Crystal & Symmetry & Case & experiment & Functional & Bulk modulus [GPa] \\
\hline
La$_{3}$Mg$_{2}$TaO$_{9}$ & P2$_{1}$/c, #14 & - & - & r2SCAN meta-GGA & 144 \\
magnesium titanate & R$\bar{3}$c, #167 & - & MgTiO3 (R-3): bulk modulus = 161 GPa (single crystal, high-pressure single-crystal X-ray diffraction) & r2SCAN meta-GGA & 208 \\
La$_{4}$GeI$_{5}$ & C2/m, #12 & - & - & r²SCAN+rVV10 & 26 \\
Y$_{2}$CrO$_{5}$ & Pnma, #62 & - & - & r2SCAN meta-GGA & 144 \\
Re$_{2}$Os$_{4}$Ir & P6$_{3}$/mmc, #194 & - & - & r2SCAN meta-GGA & 414 \\
Zr$_{4}$CN$_{3}$ & P$\bar{3}$m1, #164 & - & - & r2SCAN meta-GGA & 242 \\
beryllium arsenide & Ia$\bar{3}$, #206 & - & - & r2SCAN meta-GGA & 84 \\
NbGeAs & P4/nmm, #129 & - & - & r2SCAN meta-GGA & 148 \\
rock-salt niobium monocarbide & Fm$\bar{3}$m, #225 & - & bulk modulus = 300 GPa (ultrasonic) & r2SCAN meta-GGA & 313 \\
Bi$_{5}$Pd$_{2}$Ge$_{3}$Sb$_{5}$O$_{30}$ & P312, #149 & - & - & r²SCAN+rVV10 & 160 \\
As$_{2}$O$_{2}$S & P2$_{1}$/c, #14 & - & - & r²SCAN+rVV10 & 22 \\
NbSiB & Cmcm & - & - & DFT (PBEsol) & 234 \\
Na$_{2}$PO$_{3}$ & C2/m, #12 & - & - & r²SCAN+rVV10 & 49 \\
tantalum oxynitride & Pbca, #61 & - & - & r2SCAN meta-GGA & 247 \\
rutile-type vanadium(II) fluoride & - & - & - & r2SCAN meta-GGA & 109 \\
NaCl-type magnesium selenide & - & - & bulk modulus = 62.8 GPa (powder, energy-dispersive X-ray diffraction under pressure) & r²SCAN+rVV10 & 68 \\
Hf$_{3}$V$_{4}$O$_{16}$ & P$\bar{1}$, #2 & ISPIN = 1 & - & r²SCAN+U & 149 \\
HfCu & P4/nmm, #129 & - & - & r²SCAN+D4 & 138 \\
L12 PtAu3 & Pm-3m & - & - & r2SCAN meta-GGA & 178 \\
Lu2CN & P4/mmm & - & - & r2SCAN meta-GGA & 162 \\
NaMgBr$_{2}$Cl & Pnma, #62 & - & - & r2SCAN meta-GGA & 31 \\
Y$_{2}$InN$_{3}$ & Immm, #71 & - & - & r2SCAN meta-GGA & 170 \\
Na$_{2}$Ni$_{5}$O$_{10}$ & C2/m, #12 & - & - & r²SCAN+U & 80 \\
TaMo2 & P4/mmm & - & - & r2SCAN meta-GGA & 254 \\
zirconium nitride & P6$_{3}$/mmc, #194 & - & ZrN (Fm-3m): bulk modulus = 248 GPa & r2SCAN meta-GGA & 254 \\
Be$_{4}$As$_{2}$Te & I$\bar{4}$m2, #119 & - & - & r2SCAN meta-GGA & 75 \\
Sc3GaO & Pm-3m & - & - & DFT (PBEsol) & 114 \\
calcium sulfate & Pmn2$_{1}$, #31 & - & CaSO4 (anhydrite, Cmcm): bulk modulus = 56.1 GPa (isotropic polycrystal average) & r²SCAN+rVV10 & 68 \\
413 MAX phase AlTi$_{4}$N$_{3}$ & - & - & bulk modulus = 216 GPa (MAX phase) & DFT (PBEsol) & 213 \\
ReW₂TaS₈ & Pmmn, #59 & - & - & r²SCAN+rVV10 & 59 \\
LaCuO3 & Ibca & - & - & r²SCAN+U & 101 \\
MnCo$_{4}$ & I4/mmm, #139 & - & - & r2SCAN meta-GGA & 179 \\